Ru2Ir2Co in R3m was studied in PBEsol, where its DOS within ~0.2 eV of E_F equals 1.103 states/eV per atom, its spin polarization near the Fermi level equals -9.23 % and its highest spin magnetic moment among all atomic sites equals 1.325 Bohr magnetons.

orthorhombic LaZnSn in Ima2, orthorhombic (uniaxial strain ε = -0.8% along [010]) was studied in PET-MAD-S 1.6 (machine-learned potential) (remark: doubtful: it relaxed to a cell whose proportions differ from the given one's by over 8%), where its energy difference ΔE with respect to the unstrained lattice equals 0.426 meV atom⁻¹ and its longitudinal stress in uniaxial tension (+) or compression (−) equals -0.644 GPa.

Within PBEsol, corundum-type Ti2O3 in R-3c (+0.5% uniaxial strain along [0001]) is found to have a mean atomic volume of 10.2 A^3/atom. As measured, unstrained Ti2O3 (R-3c) has a volume of 10.53 Å³/atom (diffraction).

Within revPBE, hexagonal TaCu in P63/mmc, hexagonal is found to have a mean atomic volume of 16.8 A^3/atom.

Within PBE, orthorhombic Cs2PbS3 in Cmcm, orthorhombic (remark: doubtful: it includes the strain energy of another functional's geometry) is found to have a heat of formation of -0.89 eV per atom.

tetragonal MgSnZn2O4 in P-42m, tetragonal (uniaxial strain ε = -1.6% along [001]) was studied in PBE, where its electron effective mass m* equals 0.42 m0.

rhombohedral Ga5Al3P4As4 in R3m, rhombohedral (+1% (10-10) biaxial strain) was studied in PBEsol, where its strain perpendicular to the (10-10) plane equals -0.610 %.

monoclinic Ga2AlP3 in Cm, monoclinic (ordered, space group Cm, 44% unlike pairs) was studied in LDA, where its total energy with respect to the Cm configuration with 39% unlike-atom pairs equals 0.469 meV atom⁻¹.

A sheet of CdNi2Br6 was studied in PBEsol, where its total magnetic moment per atom equals 0.44 μB per atom.

hexagonal WMoTe4 in P-6m2, hexagonal (+0.5% (0001) biaxial strain) was studied in optB88-vdW, where its hole effective mass m_h* harmonically averaged over directions equals 1.263 m0, its energy difference ΔE with respect to the unstrained lattice equals 0.623 meV atom⁻¹ and its average of the two in-plane principal stresses (tension taken as positive) equals 0.716 GPa.

orthorhombic CdZnSSe in Pmm2, orthorhombic (uniaxial strain ε = +1.6% along [001]) was studied in PBE (remark: without LO-TO splitting), where its highest-frequency Γ mode without LO–TO splitting equals 255 cm⁻¹.

Within MACE-MPA-0 (machine-learned potential), monoclinic CdZnS2 in Cm, monoclinic (uniaxial strain ε = +0.5% along [001]) is found to have a mean atomic volume of 23.1 A^3/atom.

Within PBEsol, orthorhombic Sr2HfTiO6 in Amm2, orthorhombic is found to have a θ_D^el of 514.6 K.

monoclinic In3Ga3Al2N8 in Cm, monoclinic (+3% (100) biaxial strain) was studied in GFN1-xTB (tight binding), where its mean atomic volume equals 14.9 A^3/atom.

Within PBEsol, B2 ScRu (16 GPa) (remark: without LO-TO splitting) is found to have a highest-frequency Γ mode without LO–TO splitting of 254 cm⁻¹.

B2 IrAl was studied in TPSS (remark: doubtful: the average over energy may be far from the value at the Fermi level itself, and can even change the other way), where its DOS within ~0.2 eV of E_F equals 0.253 states/eV per atom.

Within r2SCAN, orthorhombic BeGeCTe in I212121, orthorhombic (uniaxial strain ε = -0.8% along [100]) is found to have a longest Te–X distance (X = first-shell neighbor) of 2.592 Å and an average transverse strain of 0.271 %.

Within PBE, orthorhombic Ta2Nb3C2N3 in Amm2, orthorhombic (+1% (001) biaxial strain) is found to have a DOS within ~0.2 eV of E_F of 0.508 states/eV per atom, an energy difference ΔE with respect to the unstrained lattice of 4.405 meV atom⁻¹ and an average of the two in-plane principal stresses (tension taken as positive) of 6.607 GPa.

hexagonal diamond Si in P63/mmc was studied in SCC-DFTB (tight binding), where its G_VRH equals 61.86 GPa, its VRH-averaged elastic modulus E equals 153.3 GPa, its structural energy difference relative to the Ia-3 form equals -192.7 meV atom⁻¹, its ν_H equals 0.239 and its Vickers hardness (empirical model) equals 9.341 GPa. Experiment gives Si (Fd-3m) a shear modulus of 66.2 GPa. Experiment gives Si (cubic, Fd-3m) a Poisson's ratio of 0.28. Experiment gives Si (diamond, Fd-3m) a Knoop hardness of 1150 kgf/mm² (300 K). Experiment gives Si (phase not stated) a Young's modulus of 160 GPa (polycrystal, microscale structure).

Within MACE-MPA-0 (machine-learned potential), rhombohedral Lu2ScAlO6 in R3, rhombohedral is found to have a bulk elastic modulus of 146 GPa.

FeAl2 in Pmmm was studied in PBE, where its heat of formation equals -0.31 eV per atom. Experiment gives FeAl2 (P-1) a formation enthalpy of -18.9 kcal/mol (298 K).

tetragonal perovskite SrHfO3 ((001) in-plane biaxial strain of +4.5%, no out-of-plane cell relaxation) was studied in PET-OMat-S (machine-learned potential), where its energy difference ΔE with respect to the unstrained lattice equals 54.25 meV atom⁻¹ and its average of the two in-plane principal stresses (tension taken as positive) equals 12.61 GPa.

rhombohedral CdHgAsBr in R3m, rhombohedral (uniaxial strain ε = -3.6% along [0001]) was studied in PET-OMat-S+D3(BJ) (machine-learned potential), where its energy difference ΔE with respect to the unstrained lattice equals 5.299 meV atom⁻¹ and its longitudinal stress in uniaxial tension (+) or compression (−) equals -1.519 GPa.

orthorhombic Rb2PtS2 in Immm, orthorhombic (ε = -3.6% along [100], all other strain components zero) was studied in PBE, where its min. optical phonon freq. at Γ (imag. as negative) equals 57.34 cm⁻¹, its average electronic part of the relative permittivity equals 5.269 and its polarization-averaged long-wavelength refractive index equals 2.295.